First-principles data

crystal; symmetry; case; method; calculated energy band gap [eV]; measured
monoclinic Mo4S5SeTe2; Cm; -; PBE0@PBE; 1.82; -
rock-salt PbTe; Fm-3m; -; HSE06; 1.08; band gap 0.32 eV (298 K)
monoclinic scandium orthoaluminate; Cm; uniaxial strain ∥ [100]: -2.4%; HSE06; 4.98; -
orthorhombic In2GaP3; Imm2; -; HSEsol; 1.37; -
monoclinic In2GaAlSe6; Cm; -; PBE0@PBE; 1.86; -
trigonal HgZnTe2; P3m1; -; PBE0; 1.27; -
monoclinic Zr3VB4; Pm; at the lattice parameters of Ti3VB4; PBE; 0.00; -
tetragonal Cu2InAlS4; I-4; -; r²SCAN; 1.22; -
Al8P2As3Sb3; P3m1; -; HSE06@PBE; 0.84; -
zabuyelite (dilithium carbonate); -; (001) plane strained biaxially by +2.4%; PBEsol; 4.98; unstrained Li2CO3 (C2/c): optical gap 7.5 eV (roughly, between 7.1 and 7.6 eV by the onset's assumed shape, at 295 K, by reflection electron energy loss spectroscopy)
Zn5S3Se2; I-4m2; -; LDA; 1.42; -
tetragonal LaYGa2O6; P4/mmm; at 9 GPa; PBEsol; 2.99; -
tungsten(IV) selenide; -; isolated sheet, biaxial strain ε∥ = +1%; HSE06; 2.03; -
orthorhombic InB7N8; Cmm2; -; rev-vdW-DF2; 2.52; -
NbOS; -; isolated sheet, biaxial strain ε∥ = -2.4%; PBEsol; 0.00; -
cubic NaBaTiBiO6; F-43m; at the lattice parameters of NaBaZrBiO6; HSE03; 1.28; -
hexagonal Ti3Co3SnSi2; P-62m; at the lattice parameters of Ti3Co3GeSi2; optB86b-vdW; 0.00; -
KNaGeF6; F-43m; -1.5% biaxial strain in the (001) plane; HSE06@PBE; 8.11; -
monoclinic TaVO5; Pm; at 9 GPa; PBE; 1.01; -
tetragonal TiVO4; P-421m; (100) plane strained biaxially by -3%; PBEsol; 0.00; -
cubic Li6NBr3; Fm-3m; -; HSE06@PBE; 3.30; -
PdIrAl4; P4/mmm; -; SCAN; 0.00; -
trigonal Mg2CdPAs; P3m1; at the lattice parameters of Mg2ZnPAs; PBE; 0.60; -
trigonal ZrTiS4; P-3m1; (0001) in-plane biaxial strain of +2.4%, no out-of-plane cell relaxation; PBE+D3(BJ); 0.18; -